First-principles data

crystal & space group & system & functional & remark & result & experiment \\
\hline
Cd1 Ga1 Li1 S8 Se2 Zn7 & P2$_{1}$ & - & r²SCAN & - & mass density 4.23 g/cm3; formation energy ΔE$_{cp}$ relative to the most competing phases 32 meV per atom; cohesion energy 3.18 eV per atom & - \\
Li28Zr17N32 & Cm & neutral N vacancy, N-rich & r²SCAN & - & defect formation energy 3.6 eV & - \\
Co1 Cu1 Ga2 & Fm-3m & - & r²SCAN & - & net magnetization 0.0 μB/atom & - \\
cesium hydride & Pm-3m & (110) surface plane & band alignment in G0W0 (on r2SCAN's bands) & about 0.4 eV less on a face of like energy & E$_{vac}$ − E$_{VBM}$ (G0W0, lowest-energy surface) 4.43 eV; G0W0 electron affinity of the most stable surface -0.47 eV & - \\
Ag3AsO4 & P-43n & - & HSE06 & - & net magnetization 0.0 μB/atom & - \\
NaSn2F5 & P42/nbc & - & r²SCAN & - & enthalpy of formation -2.6 eV per atom & - \\
Al1 B2 Fe2 & P4/mbm & - & r²SCAN & - & atomic volume 9 Å3/atom & Al1 B2 Fe2 (Cmmm): volume = 9.28 Å³/atom (diffraction) \\
Al1 Ga1 O2 & R-3m & Va$_{O}$[0] & r2SCAN with the RPA's correction & - & formation energy of a neutral O vacancy including the random phase approximation correction 5.85 eV & - \\
K2Y5Bi4Se2 & R-3m & - & a learned potential, on slabs that it relaxed and DFT didn't & - & Wulff-averaged surface energy from slabs optimized by a machine learning interatomic potential without DFT relaxation 0.37 J/m2; Wulff area fraction of the main facet family from slabs relaxed with a machine-learning potential but not with DFT 55 %; flatness of the Wulff polyhedron based on surface slabs relaxed only with a machine-learned force field 2.69; Wulff shape elongation (MLIP-relaxed slabs, no DFT relaxation) 1; Wulff particle sphericity Ψ (surface slabs relaxed by a machine-learning force field, not DFT) 0.73 & - \\
Bi3 Mn2 S7 Sb1 Se1 & Cm & (51-5) surface plane & r2SCAN+rVV10 & - & γ$_{surf}$ 0.5 J/m2 & - \\
Er3 Ge2 Ru2 Si1 & Cmcm & - & r²SCAN & 4f moments left out & net magnetization 0.0 μB/atom & - \\
Cu1 Ga3 Ge6 Lu6 Ni2 Y6 & Pm & - & r²SCAN & - & modulus of elasticity in shear 46 GPa; Young's modulus of elasticity 115 GPa & - \\